formula; symmetry; case; experimental value; method; remark; volume [Å^3/atom]
GeSi₅; I-4m2; -; -; DFT (PBE); -; 20.9
Ga2NP; P-3m1; -; -; rev-vdW-DF2; -; 13.3
MnO₂ (manganese dioxide); P4₂nm; +1% isotropic strain within the (001) plane; unstrained MnO2 (P42/mnm): volume = 9.26 Å³/atom (diffraction); DFT (PBE); -; 9.5
Pb2SnNb3O9; P-3m1; +0.8% biaxial strain in the (0001) plane; -; DFT (PBEsol); -; 13.2
ZrSSe; P-3m1; -; -; GFN1-xTB (tight binding); doubtful: it relaxed to a cell whose proportions differ from the given one's by over 8%; 23.0
Li₁₆NbOP₈Ta; R3; +1.5% isotropic strain within the (0001) plane; -; DFT (PBEsol); -; 16.0
ordered Mg₀.₈Zn₀.₂S; C2/m; -; -; DFT (PBEsol); -; 17.4
ordered Cd₀.₅Hg₀.₅Te; P3m1; -; -; DFT-LDA; -; 33.5